Computed values

With r²SCAN+D3(BJ), we obtain for CTe2 (P42/mnm) a calculated smallest direct gap of 1.686 eV.

Calculations on MnHgBr2 (C2/m, No. 12) with HSE yield a largest spin moment on one atom of 4.534 μB.

Calculations on CuAg6 (R-3m, No. 166) (pressure: 10 GPa) with r²SCAN yield a lattice constant a of 4.436 Å, a lattice constant c of 19.00 Å, a density of 10.93 g/cm³, a mean distance to the nearest neighbour of 2.664 Å and a mean distance from the Cu site to its 8 nearest neighbours of 2.692 Å.

With HSE06+D3, we obtain for CS14 (R-3m) (-1.5% biaxial strain in the (0001) plane) a calculated band gap of 3.65 eV.

In the lab, unstrained Ru (P63/mmc) shows a band gap of 0 eV (a metal, no gap). Calculations on hexagonal close-packed Ru (+1.6% (0001) biaxial strain, out-of-plane dimension fixed) with MS-PBEl yield a calculated band gap of 0.00 eV.

Calculations on Ti2MnRh2NiGa2 (P-4m2) with PET-OMat-S (machine-learned potential) yield a formation energy of -0.65 eV per atom.

With r²SCAN, we obtain for ordered RaSrSi0.5Ge0.5 (P-4m2, No. 115) a shear modulus (Hill average) of 11.27 GPa, a Young's modulus (Hill average) of 29.23 GPa, an elastic constant C11 of 38.62 GPa, an elastic constant C12 of 24.80 GPa and an elastic constant C13 of 8.96 GPa.

With N12, we obtain for Lu2ScAlO6 (C2/m) (-3% uniaxial strain along [010]) a mean electron effective mass of 0.67 electron masses.

As measured, AgAlS2 (chalcopyrite, I-42d) has a band gap of 3.13 eV. Calculations on AgAlS2 (P3m1, No. 156) with B3PW91 yield a calculated band gap of 3.12 eV.

With optPBE-vdW, we obtain for Au2ZnGa3 (Pn-3m) a bulk modulus of 55 GPa.

With GGA-PBEsol, we obtain for anti-K2NiF4-type Ca4Bi2O (+1.5% strain along [100], no Poisson relaxation) a hole mass (harmonic mean over directions) of 0.174 m_e, an energy relative to the unstrained cell of 1.537 meV/atom and a uniaxial stress, positive in tension of 1.420 GPa.

Calculations on B2 RuGa (biaxially strained by -0.75% in the (001) plane) with HSEsol yield a calculated band gap of 0.00 eV.

Calculations on Ir2Co8NiRh (C2) with PET-OMat-S (machine-learned potential) yield a lowest optical phonon at the zone centre (negative if imaginary) of 102.4 cm⁻¹.

Calculations on Fe14CoGa (Cmmm, No. 65) with GGA-PBEsol yield a lattice constant a of 5.643 Å, a lattice constant b of 7.927 Å, a lattice constant c of 7.927 Å, a density of 8.528 g/cm³ and a mean distance to the nearest neighbour of 2.419 Å.

Measurements on LaGaO3 (Pnma) find a band gap of 4.4 eV. Calculations on LaGaO3 (Pm-3m) with DD-RSH-CAM yield a calculated smallest direct gap of 5.815 eV.

With r²SCAN, we obtain for ordered In0.875Al0.125Sb (Pmm2, No. 25) (-1.5% uniaxial deformation along [001]) (remark: doubtful: the cell's symmetry or starting geometry may have kept it from a lower structure) a volume of 27.2 Å³ per atom.